Calculated properties

Q: What does PET-OMAD-S+D3(BJ) (machine-learned potential) give for In3GaTe2Se2 in P3m1?
A: The energy of formation is -0.31 eV per atom.

Task: estimate the PW91 result for Hf2Nb3N5 in P-6m2, No. 187.
Answer: calculated band gap 0.00 eV

Q: What does DFT (PBE) give for Fe11Ni in P-6m2, No. 187 (remark: doubtful)?
A: The largest spin moment on one atom is 1.530 μB.

Q: What does GLLB-SC give for ordered Cd0.75Hg0.25S0.5Se0.5 in Cm, No. 8?
A: The hole mass (harmonic mean over directions) is 0.301 m_e.

Task: estimate the SevenNet-0 (machine-learned potential) result for RuIrPtNi in Pmmm, No. 47 (remark: without LO-TO splitting).
Answer: top optical phonon 193 cm⁻¹

Task: estimate the DFT (r2SCAN) result for BaSrZr2O6 in P4/mmm.
Answer: density 5.731 g/cm³, mean distance to the nearest neighbour 2.253 Å, lattice constant a 4.178 Å, lattice constant c 8.356 Å and mean distance from the Zr site to its 6 nearest neighbours 2.089 Å

Task: estimate the DFT (PBE) result for CuIn3 in R-3m (remark: doubtful).
Answer: mean Fermi velocity 11.06 10⁵ m/s

Q: What does TPSS give for hcp Ir in P63/mmc (-3% biaxial strain in the (0001) plane)?
A: The density of states within about 0.2 eV of the Fermi level is 1.130 states/eV per atom, the mean Fermi velocity is 5.815 10⁵ m/s, the energy relative to the unstrained cell is 58.16 meV/atom and the mean in-plane stress, positive in tension is -23.95 GPa.

Q: What does DFT (r2SCAN) give for CdZnTe2 in R3m?
A: The volume is 31.9 Å³ per atom.

Task: estimate the DFT (r2SCAN) result for Co in Fm-3m, No. 225.
Answer: volume 10.9 Å³ per atom
In experiments on it, the volume is 11.13 Å³/atom (291 K, diffraction).

Task: estimate the PBE+U result for NaSrNiO3 in Cmce, No. 64.
Answer: energy of formation -1.85 eV per atom

Q: What does PBE0@PBE give for alpha-quartz SiO2 (under biaxial strain of +0.8% in the (0001) plane)?
A: The calculated band gap is 8.25 eV.
Experimentally, unstrained SiO2 (quartz, P3121) has a band gap of 9.0 eV (approximate).

Task: estimate the rev-vdW-DF2 result for GeBi3SbTe7 in P3m1 (+1.2% biaxial strain in the (0001) plane).
Answer: energy relative to the unstrained cell 1.947 meV/atom and mean in-plane stress, positive in tension 0.777 GPa

Q: What does MS2 give for ordered Ta0.5Nb0.5N in P-6m2, No. 187 (at 12 GPa) (remark: doubtful: the k-mesh, or the interpolation on it, may be too coarse)?
A: The density of states at the Fermi level is 0.170 states/eV per atom.

Q: What does DFT (PBEsol) give for ordered Sn0.5Si0.5O2 in Pc, No. 7?
A: The elastic Debye temperature is 325.0 K.

Task: estimate the DFT (PBE) result for AgCuAu2Sn2 in Cmcm, No. 63 (under biaxial strain of +1.2% in the (001) plane).
Answer: volume 20.1 Å³ per atom

Task: estimate the PBE+D3(BJ) result for TaSTe in P-6m2, No. 187.
Answer: energy of formation -0.70 eV per atom

Task: estimate the DFT (r2SCAN) result for VPtNi in Imm2, No. 44.
Answer: density of states within about 0.2 eV of the Fermi level 0.745 states/eV per atom and mean Fermi velocity 3.823 10⁵ m/s

Task: estimate the MACE-MPA-0 (machine-learned potential) result for Ti3LaB in Pm-3m, No. 221 (remark: without LO-TO splitting).
Answer: top optical phonon 420 cm⁻¹

Task: estimate the DFT (PBEsol) result for NiCu in P-6m2, No. 187.
Answer: density 9.416 g/cm³, mean distance to the nearest neighbour 2.465 Å, lattice constant a 2.465 Å, lattice constant c 4.096 Å and shortest distance from Ni to another atom 2.465 Å

Q: What does GFN1-xTB (tight binding) give for Co3NiSi8 in Cmmm (+2% uniaxial strain along [100])?
A: The energy relative to the unstrained cell is 1.930 meV/atom and the uniaxial stress, positive in tension is 2.581 GPa.

Task: estimate the DFT (PBEsol) result for L10 FePd in P4/mmm (spins alternating (100) planes).
Answer: volume 13.3 Å³ per atom

Q: What does DFT (PBEsol) give for W5Co in Cmmm (at 2.5 GPa)?
A: The lattice constant a is 3.158 Å, the lattice constant b is 12.97 Å, the lattice constant c is 4.347 Å, the density is 18.25 g/cm³, the mean distance to the nearest neighbour is 2.643 Å and the shortest distance from W to its first shell of neighbours is 2.640 Å.

Q: What does DFT (r2SCAN) give for ordered Ni2Ge0.25Si0.75 in Pm, No. 6 (-1.2% uniaxial deformation along [001])?
A: The density of states within about 0.4 eV of the Fermi level is 0.401 states/eV per atom.

Task: estimate the DFT (PBE) result for fcc Mg.
Answer: elastic constant C44 23.33 GPa, Poisson's ratio (Hill average) 0.317, longitudinal speed of sound in a polycrystal 5.618 km/s, transverse speed of sound in a polycrystal 2.907 km/s and elastic Debye temperature 340.3 K
Experimentally, Mg (P63/mmc) has a transverse speed of sound of 3050 m/s (298 K, annealed) and a Debye temperature of 396 K (calorimetric, low-temperature specific heat). Experimentally, Mg (hcp, P63/mmc) has a Poisson's ratio of 0.28 (298 K) and a longitudinal speed of sound of 5.7 km/s (293 K).

Q: What does DFT (PBEsol) give for VMoSe3S in P3m1, No. 156 (remark: doubtful: it includes the strain energy of another functional's geometry)?
A: The energy of formation is -0.76 eV per atom.

Q: What does DFT (PBEsol) give for SnCSi2Te8 in P3m1, No. 156?
A: The energy of formation is 0.64 eV per atom.

Task: estimate the PBE+U result for Cu4VO4 in P-1, No. 2.
Answer: net moment 0.11 μB per atom

Task: estimate the vdW-DF2 result for rhombohedral InSe (at 3 GPa).
Answer: lowest optical phonon at the zone centre (negative if imaginary) 40.29 cm⁻¹

Q: What does PBE+U give for Sr3CoNiO6 in R-3c, No. 167?
A: The volume is 13.1 Å³ per atom.

Q: What does PBE+D3(BJ) give for BiLaO3 in Pmm2, No. 25 (remark: without LO-TO splitting)?
A: The top optical phonon is 498 cm⁻¹.

Task: estimate the DFT (r2SCAN) result for CdSnPCl in P3m1, No. 156.
Answer: density of states within about 0.2 eV of the Fermi level 0.178 states/eV per atom